Simulation summary

MACE-MPA-0 (machine-learned potential) run on Nb2VMn [Fm-3m] finished: polycrystalline longitudinal sound velocity = 5.774 km s⁻¹, polycrystalline transverse sound velocity = 2.622 km s⁻¹, θD^el = 355.8 K
PET-MAD-S 1.6 (machine-learned potential) run on BeCdGeTe4 [I-4] finished: C44 = 28.21 GPa, Voigt-Reuss-Hill Poisson ratio ν_VRH = 0.261, polycrystalline longitudinal sound velocity = 3.280 km s⁻¹, polycrystalline transverse sound velocity = 1.864 km s⁻¹, θD^el = 197.4 K
DFT (PBEsol) run on Zr4PdAu [I422] (remark: without LO-TO splitting) finished: highest phonon wavenumber at q = 0 (without LO–TO splitting) = 235 cm^-1
DFT-LDA run on Y2SbSe [P4/mmm] finished: compression modulus = 79 GPa
WC run on Hf2AlC [R-3m] finished: near-Fermi-level density of states (DOS, window half-width ≈ 0.2 eV) = 0.291 states/eV per atom, average band velocity magnitude at EF = 5.460 10⁵ m/s
DFT-LDA run on MgNbOsGa [F-43m] (remark: without LO-TO splitting) finished: highest phonon wavenumber at q = 0 (without LO–TO splitting) = 340 cm^-1
DFT (PBEsol) run on Sc3Pd2Mg3Si [P-62m] finished: min. optical phonon freq. at Γ (imag. as negative) = 87.43 cm^-1, e-ph resistivity at room temperature (I ∥ ab) = 69.55 uOhm cm, e-ph resistivity at room temperature (I ∥ c) = 25.50 uOhm cm, electron-phonon coupling parameter = 0.493, electron mean free path at room temperature = 3.896 nm
optB86b-vdW run on LuNiGa [P-6m2] finished: near-Fermi-level density of states (DOS, window half-width ≈ 0.2 eV) = 0.707 states/eV per atom, average band velocity magnitude at EF = 4.562 10⁵ m/s
DFT-LDA run on Ni9CuAg2 [C2/m] finished: near-Fermi-level density of states (DOS, window half-width ≈ 0.4 eV) = 1.369 states/eV per atom, DOS spin polarization near EF = -58.86 %, maximum site-projected spin moment = 0.644 Bohr magnetons
r2SCAN meta-GGA run on Mo4W [P-1] finished: lattice constant a = 3.157 Å, unit cell dimension b = 5.225 Å, c lattice constant = 5.229 Å, mass per unit volume = 12.02 g cm⁻³, average nearest-neighbor distance ⟨dNN⟩ = 2.727 Å, avg. distance from W to its 8 NNs = 2.732 Å
r2SCAN meta-GGA run on In3AlAs4 [P3m1] finished: min. optical phonon freq. at Γ (imag. as negative) = 38.25 cm^-1
DFT (PBEsol) run on orthorhombic magnesium silicon nitride [Pna21], ε = +2.4% along [100], all other strain components zero finished: min. optical phonon freq. at Γ (imag. as negative) = 209.4 cm^-1, ⟨ε∞⟩ = 4.454, mean long-wavelength refractive index = 2.110
PET-OMAD-S (machine-learned potential) run on trigonal BaSi2 [P-3m1], +1.5% biaxial strain in the (0001) plane finished: strain energy = 3.852 meV atom⁻¹, mean in-plane stress (negative in compression) = 1.508 GPa
AM05 run on barium bromoiodide (BaIBr) [Pnma] finished: calculated VBM–CBM gap = 3.5 eV [experiment: band gap = 5.58 eV (measured exciton peak)]
DFT (PBEsol) run on LiZrPtIn [F-43m] finished: calculated VBM–CBM gap = 1.2 eV
r2SCAN meta-GGA run on BaZrAs2O8 [P-3m1] finished: calculated Eg (direct) = 4.462 eV
HSEsol run on MgZn2SSe2 [Cm], in the CdZn2SSe2 lattice finished: calculated VBM–CBM gap = 2.7 eV
r2SCAN+rVV10 run on Mg4SSe2Te [P-4m2], +1.6% uniaxial strain parallel to [110] finished: calculated Eg (direct) = 2.686 eV
DFT (PBEsol) run on Mg2AuRh [P4/mmm] finished: compression modulus = 114 GPa
r2SCAN meta-GGA run on Li2ClBr [P-4m2], at p = 1 GPa (remark: without LO-TO splitting) finished: highest phonon wavenumber at q = 0 (without LO–TO splitting) = 399 cm^-1
r2SCAN meta-GGA run on V4InGa [C2/m] (remark: without LO-TO splitting) finished: highest phonon wavenumber at q = 0 (without LO–TO splitting) = 305 cm^-1
DFT (PBEsol) run on LaLuY2O6 [Pm], -1% uniaxial strain parallel to [100] finished: strain energy = 0.520 meV atom⁻¹, uniaxial stress (tension positive) = -1.207 GPa
PET-OMat-S (machine-learned potential) run on BaSr3SbBr5 [Imm2], under biaxial strain of -1.6% in the (010) plane finished: atomic volume = 38 Å³ per atom
RS-DDH run on InGaAl2O6 [R3m] finished: calculated Eg (direct) = 5.109 eV
PBE0 run on Ga5P2As2Sb [R3m] finished: calculated VBM–CBM gap = 1.2 eV
r2SCAN meta-GGA run on Ga2S2Se [Imm2] (remark: without LO-TO splitting) finished: highest phonon wavenumber at q = 0 (without LO–TO splitting) = 340 cm^-1
r2SCAN+SOC run on TiVCSi [Pmm2] (remark: doubtful: it includes the strain energy of another functional's geometry) finished: ΔEf = -0.3 eV atom⁻¹
DFT (PBEsol) run on RuPtAgAl3 [Amm2], in the RuPtCuAl3 lattice finished: calculated VBM–CBM gap = 0.0 eV
PET-MAD-S 1.6 (machine-learned potential) run on Na3CuAgAuC6 [Cm] finished: ΔEf = 0.2 eV atom⁻¹
r2SCAN meta-GGA run on YAgSe2 [P3m1] finished: conduction-band effective mass = 0.86 m0
PET-OMAD-S (machine-learned potential) run on CdHgZnS3 [Imm2] finished: compression modulus = 64 GPa
SevenNet-l3i5 (machine-learned potential) run on Sr2RhGaN [P4/mmm] finished: atomic volume = 23 Å³ per atom